Calculations on Mg3PN in R-3c with diffusion Monte Carlo on cohesion (with LDA's fixed nodes, against r2SCAN) yield a DMC correction to the cohesive energy of -0.11 eV atom⁻¹.
Calculations on the zinc iron chromium oxide ZnFeCrO4 in Imma with r2SCAN+U yield a V/N of 11 Å3/atom.
With r2SCAN+rVV10, we obtain for Pt2O2(SeO3) in P21/m a heat of formation of -0.6 eV atom⁻¹.
With r2SCAN, we obtain for TiAu2 intermetallic in I4/mmm (no spin) a G of 39.6 GPa and an elastic modulus (E) of 110 GPa.
With r2SCAN, we obtain for the lutetium oxide Lu3O4 in P2_1/c a net magnetic moment μ of 0.0 μB per atom.
With r2SCAN+rVV10, we obtain for NbSeF2 in R32 (remark: the magnetic order is undecided) a net magnetic moment μ of 0.0 μB per atom.
Calculations on CoCu2GeAs3 in Imm2 with r2SCAN+rVV10 yield a V/N of 18 Å3/atom.
With HSE06, we obtain for the lead iron ruthenium oxide Pb2FeRuO6 in C2/m a calculated band gap E_g of 1.6 eV.
Calculations on the lithium silver fluoride Li2AgF6 in P2_1/c with r2SCAN yield a heat of formation of -2.0 eV atom⁻¹.
With r2SCAN, we obtain for NdCrO3 in Pnma (remark: 4f moments left out) a largest local moment of 2.34 μ_B, a volume magnetization μ_0M of 0.00 T and a ferromagnetic stabilization energy relative to the lowest competing magnetic order of -59 meV per magnetic atom. In experiments on NdCrO3 (Pnma), the ordered moment is 2.55 μB (for Cr, 4.2 K).
Calculations on the cesium cobalt oxide CsCo2O4 in I-4 with r2SCAN+U yield a heat of formation of -1.2 eV atom⁻¹.
With HSE06, we obtain for the strontium scandium oxide Sr3Sc2O6 in Cmcm a net magnetic moment μ of 0.0 μB per atom.
With r2SCAN+U+rVV10, we obtain for MnFeO2(OH) in P-1 a largest local moment of 4.13 μ_B, a volume magnetization μ_0M of 0.00 T and a ferromagnetic stabilization energy relative to the lowest competing magnetic order of -145 meV per magnetic atom.
With r2SCAN, we obtain for paolovite (Pd2Sn) a mass density of 10.92 g/cm³, an energy relative to competing phases of -12 meV/atom, an E_coh of 4.35 eV atom⁻¹ and an electronic DOS g(E_F) of 0.36 per eV per atom. Experimentally, it has a density of 11.08 g/cm³ (paolovite, calculated from cell, X-ray).
With r2SCAN, we obtain for Ru2MnAl intermetallic in Fm-3m a B_0 of 221 GPa.
With HSE06, we obtain for Ba3Mn3O7 in Cc a calculated smallest valence-to-conduction band separation at the same k-point of 2.54 eV.
Calculations on the titanium tantalum oxide TiTaO4 in P2_1/c with r2SCAN+U yield a mass density of 6.39 g/cm³ and an energy relative to competing phases of 29 meV/atom.
Calculations on Na15Sn4ReO18F2 in P-1 with GW (G₀W₀@HSE06) yield a calculated band gap E_g of 5.2 eV.
With r2SCAN, we obtain for the tungsten molybdenum nitride WMo2N3 in P4/mmm a V/N of 11 Å3/atom.
With r2SCAN, we obtain for Cr3Fe3Ge2B in P-62m a heat of formation of 0.0 eV atom⁻¹.
With r2SCAN, we obtain for the magnesium molybdenum oxide MgMoO in P2_1/m a net magnetic moment μ of 0.0 μB per atom.
Calculations on the thallium cadmium telluride Tl2Cd3Te4 in Ibam with r2SCAN+rVV10 (remark: the crystal is unstable) yield a reaction energy for release of solid Cd of -0.31 eV per Cd atom.
Calculations on the nickel palladium antimonide Ni3PdSb3 in R-3m with r2SCAN+rVV10 yield a V/N of 17 Å3/atom.
With r2SCAN, we obtain for ordered Mg0.25Zn0.75S in Pmc2_1 a calculated band gap E_g of 2.7 eV. Measurements on Mg0.25Zn0.75S (alloy, P63mc) find a band gap of 3.95 eV (film, 300 K, optical transmission).